Calculated properties

r2SCAN+D3(BJ) predicts that a nanosheet of Cd2H2O3 (#164) (1 layer) has an electron affinity of 2.41 eV.
MACE-MPA-0 (machine-learned potential) gives a Fe-on-Co substitution (site 2 of 3) in AlCo4W (#164) (1 in 24) a substitution energy of -0.03 eV.
mBEEF gives Zn substituting for Al (site 1 of 2) in TiPd4Al3 (R-3m) (1 in 12) (remark: doubtful: it includes the strain energy of another functional's geometry) a substitution energy of 0.84 eV.
HSE06 predicts that NTi3 (10-10) (#167) (4.4 Å film) has a theoretical band gap of 0.00 eV.
HSE12s+SOC predicts that a nanosheet of H2HfSe (#166) (3 layers) has a theoretical band gap of 1.39 eV.
BEEF-vdW gives a film with its surfaces parallel to the (001) planes of Au3In (about 10 Å thick) (remark: doubtful) a density of states within about 0.2 eV of the Fermi level of 0.347 states/eV per atom.
r2SCAN+D3(BJ) predicts that a neutral La-site vacancy (site 2 of 3) in La3LuO9Y2 (#156) (30-atom cell) has a theoretical widest gap near the Fermi level of 1.974 eV and a theoretical gap between filled and empty levels of 0.000 eV.
EV93 gives Al4C6Nb3 (#166) a density of states within about 0.4 eV of the Fermi level of 0.248 states/eV per atom.
PET-MAD-S 1.6 (machine-learned potential) gives AgCu21Ir2 (#10) an energy of formation of 0.06 eV/atom.
LDA predicts that CdPb2S3 (#71) has a theoretical smallest direct gap of 1.131 eV.
Experimentally, MgMoO4 (C2/m) has an optical gap of 4.97 eV (the energy at which the edge's Urbach tails converge, from 100 to 500 K, by optical absorption, on a single crystal). WC predicts that a W-on-Mo substitution (site 2 of 2) in beta-magnesium molybdate (1 in 4) has a theoretical widest gap near the Fermi level of 3.847 eV and a theoretical gap between filled and empty levels of 3.847 eV.
PBEsol+DMFT gives a film with its surfaces parallel to the (10-10) planes of AlCCrTa (about 8 Å thick (on the ordered crystal's own axes), with Si for the outermost Al) a largest lasting moment of a d shell in the paramagnet of 2.419 μB and a largest instantaneous moment of a d shell of 2.978 μB.
HSE06 gives Ca2LaAg2Ge2 (R-3m) a density of states within about 0.2 eV of the Fermi level of 0.252 states/eV per atom.
PBEsol predicts that Al substituting for Pt in PtTe2 (P-3m1) (1 in 9) (remark: doubtful: it relaxed to a cell whose proportions differ from the given one's by over 8%) has a substitution energy of 0.33 eV.
HSE06 gives the (010) surface of Cs2WO2F4 (C2/m) (6.1 Å film) a theoretical smallest direct gap of 4.453 eV.
PBEsol+U gives the (100) surface of MnTiO3 (Pnma) (10.6 Å film) (remark: not the ground state) a largest spin moment on one atom of 4.627 μB.
r2SCAN+SOC predicts that a (010)-oriented surface of lanthanum indate (LaInO3) (#11) (6.1 Å film) (remark: doubtful: it includes the strain energy of another functional's geometry) has a surface energy of 0.98 J/m2.
r²SCAN predicts that Ta5Ni8 (R-3m) has a lattice constant a of 4.782 Å, a lattice constant c of 26.17 Å, a density of 13.21 g/cm³, a mean distance to the nearest neighbour of 2.478 Å and a shortest distance between two atoms of 2.329 Å.
r2SCAN+SOC gives CaLa5 (110) (#123) (7.7 Å film) (remark: doubtful) a density of states within about 0.2 eV of the Fermi level of 1.399 states/eV per atom.
r²SCAN predicts that PbS2Sn (010) (#59) (11.7 Å film) (remark: doubtful: it includes the strain energy of another functional's geometry) has a surface energy of 0.04 J/m2.
sX-LDA gives AcSe2Tl (11-20) (#166) (6.8 Å film) an electron affinity of 3.19 eV.
r²SCAN predicts that AgAu3Sc2 (110) (#99) (12.4 Å film) has a work function of 4.21 eV.
PET-MAD-S 1.6 (machine-learned potential) gives a neutral Pt-site vacancy (12-fold site) in CaMg2Pt9 (#166) (36-atom cell, from the pure elements) a defect formation energy of 0.84 eV.
Measurements on undoped BiTaO4 (P-1) find a band gap of 2.77 eV (powder, UV-visible diffuse reflectance). r²SCAN gives a Ga-on-Bi substitution (site 1 of 2) in β-bismuth tantalate (1 in 4) a theoretical widest gap near the Fermi level of 3.507 eV and a theoretical gap between filled and empty levels of 3.507 eV.
HSE06 gives Cu2GeSSe2 (100) (#36) (11.5 Å film) a theoretical smallest direct gap of 1.496 eV.
PBEsol gives a P-on-N substitution (site 1 of 2) in AsIn3N2 (#156) (1 in 8) a density of states within about 0.4 eV of the Fermi level of 0.151 states/eV per atom.
r²SCAN gives InTa4 (001) (#87) (5.2 Å film) (remark: doubtful) a density of states within about 0.2 eV of the Fermi level of 0.952 states/eV per atom.
optB86b-vdW predicts that Zn substituting for Pd (next to 7 Mg, 6 Pd and 1 Sn) in Mg5Pd6Sn (P2/m) (1 in 12) (remark: doubtful: it includes the strain energy of another functional's geometry) has a substitution energy of 1.13 eV.
r²SCAN predicts that BiGeSc2Te2Y2 (#10) has a transverse speed of sound in a polycrystal of 2.556 km/s and an elastic Debye temperature of 280.2 K.
N12 gives P3PdSi2 (#44) a density of states within about 0.4 eV of the Fermi level of 0.160 states/eV per atom.
r2SCAN+D3(BJ) gives Hf2Zr2SnS10 (C2/m) a volume of 22.7 Å³/atom.
TASK gives a S-on-N substitution (next to 1 Al, 1 Ge and 2 Mg) in Al2GeMgN4 (#6) (1 in 16) a net spin moment of the cell of 0.997 μB and a largest spin moment on one atom of 0.251 μB.